Calculated properties

Rh10CrV in Imm2 / SevenNet-0 (machine-learned potential) / bulk elastic modulus: 243 GPa
Sc2PAs in P6_3/mmc / PET-OMat-S (machine-learned potential) / volume: 20.0 A^3/atom
Ca6Eu in R-3, biaxially strained by +1.2% in the (0001) plane / DFT-PBEsol / spin polarization near the Fermi level: 11.01 % / maximum spin magnetic moment on a single atom: 7.133 Bohr magnetons / energy relative to the unstrained structure: 1.720 meV per atom / average in-plane normal stress (+ tensile, − compressive): 0.499 GPa
AsS in C2/c, under an applied pressure of 1.5 GPa / DFT-r2SCAN (remark: doubtful) / CBM effective mass: 0.56 mₑ
Al6MnSi2 in P-62m / DFT-HSE06 / formation enthalpy: 0.14 eV/atom
YS2 in P2_1/c / PET-OMat-S (machine-learned potential) / bulk elastic modulus: 77 GPa
Ru6Cu2IrCo6 in Cm, +1.6% uniaxial strain along [001] / DFT-HSE06 (remark: not the ground state) / electronic density of states near the Fermi level (within about 0.4 eV): 0.489 states/eV per atom / spin polarization near the Fermi level: -19.09 % / maximum spin magnetic moment on a single atom: 2.340 Bohr magnetons
CaPt3CuB in P6/mmm / SevenNet-0 (machine-learned potential) (remark: without LO-TO splitting) / maximum zone-center phonon frequency (no LO-TO splitting): 488 1/cm
Ag2CuAl2 in I4/mmm, on the lattice of Ag2CuIn2 / DFT-HSE06 / calculated band-gap energy: 0.00 eV
C14H12Cl6Si2 in P-1, biaxially strained by +1.5% in the (001) plane / r2SCAN+D3(BJ) (remark: doubtful) / m_h* (harmonic average over directions): 5.344 mₑ
MoHf4Se8Te2 in P3m1 / vdW-DF-cx (remark: doubtful: it includes the strain energy of another functional's geometry) / formation enthalpy: -1.04 eV/atom
Ti3Sr2BaO9 in P-3m1 / DFT-PBEsol / CBM effective mass: 0.55 mₑ
MoAu5 in P-62m, +2% biaxial strain in the (0001) plane / DFT-PBEsol / electronic density of states near the Fermi level (within about 0.2 eV): 0.637 states/eV per atom / spin polarization near the Fermi level: 15.60 % / maximum spin magnetic moment on a single atom: 0.543 Bohr magnetons / energy relative to the unstrained structure: 13.00 meV per atom / average in-plane normal stress (+ tensile, − compressive): 5.494 GPa
NbCo2NiSi5 in P3m1, +0.5% uniaxial strain along [1-100] / DFT-PBEsol / electronic density of states near the Fermi level (within about 0.2 eV): 0.238 states/eV per atom / energy relative to the unstrained structure: 0.180 meV per atom / applied uniaxial stress (σ > 0 for tension): 1.055 GPa
HgLi2SiSe4 in C2 / DFT-r2SCAN / calculated band-gap energy: 2.37 eV
Zr2HfO in C2, under an applied pressure of 3 GPa / CHGNet 0.3.0 (machine-learned potential) / volume: 17.5 A^3/atom
C4H14Br2CoN2O6 in P21/c, on the lattice of C4H14Cl2CoN2O6 / DFT-r2SCAN / net magnetic moment μ: 0.10 μ_B/atom
CaAuAs in P-6m2, +2.4% uniaxial strain along [1-100] / DFT-r2SCAN / average transverse strain: -0.778 %
InFe2Ti in P4/mmm, AFM ↑↑↓↓ / DFT-HSE06 / net magnetic moment μ: 0.00 μ_B/atom
Ga3AlMg4Ba4 in I4mm, -0.75% uniaxial deformation along [110] / PET-OMat-S (machine-learned potential) / energy relative to the unstrained structure: 0.213 meV per atom / applied uniaxial stress (σ > 0 for tension): -0.295 GPa
Al2CoIr2VTi2 in P-4m2, 33% unlike-species pairs, P-4m2 ordering / DFT-PBEsol / net magnetic moment μ: 0.31 μ_B/atom
SrPtO3 in Cmcm / MACE-MPA-0+D3(BJ) (machine-learned potential) / Hill shear modulus: 62.69 GPa / E_Hill: 164.3 GPa / polycrystalline Poisson's ratio ν (Hill average): 0.310 / longitudinal wave velocity of the polycrystalline aggregate: 5.097 km s⁻¹ / speed of sound (shear waves, polycrystal): 2.674 km s⁻¹ / Debye characteristic temperature from elastic data: 383.4 K
Pd2TiZrSi2 in R3m, (11-20) biaxial strain, ε_∥ = +2.4%, ε_⊥ = 0 / DFT-PBEsol (remark: doubtful) / CBM effective mass: 0.98 mₑ
SnGe3Se3Te in Amm2, +1% biaxial strain in the (100) plane / SevenNet-l3i5 (machine-learned potential) / energy relative to the unstrained structure: 0.993 meV per atom / average in-plane normal stress (+ tensile, − compressive): 0.611 GPa
Al6Cr6Mn in Immm / WC / electronic density of states near the Fermi level (within about 0.4 eV): 0.821 states/eV per atom / maximum spin magnetic moment on a single atom: 3.414 Bohr magnetons
SnPbMg2Se4 in P2/m / TPSS (remark: doubtful) / CBM effective mass: 0.25 mₑ
Si2C3 in R3m / r2SCAN+rVV10 / calculated band-gap energy: 0.00 eV
C12H12S4 in P2_1/c, under an applied pressure of 1 GPa / DD-RSH-CAM / calculated smallest valence-to-conduction band gap at the same k-point: 3.150 eV
Rb2SiSb2 in Ibam, biaxially strained by +0.5% in the (010) plane / SOGGA / volume: 38.1 A^3/atom
BC8 Si, -3% uniaxial deformation along [110] / DFT (LDA) / volume: 17.4 A^3/atom; vs experiment: unstrained Si (Ia-3): volume = 18.26 Å³/atom (diffraction)
MgSr3Ba4Ge4 in Pm, (001) biaxial strain, ε_∥ = +2.25%, ε_⊥ = 0 / DFT-PBEsol (remark: doubtful: two programs disagree under PBEsol) / energy relative to the unstrained structure: 6.449 meV per atom
Sr2MgO2I2 in C2/m, +2% biaxial strain in the (001) plane, other dimensions held / DFT-HSE06 / calculated band-gap energy: 4.38 eV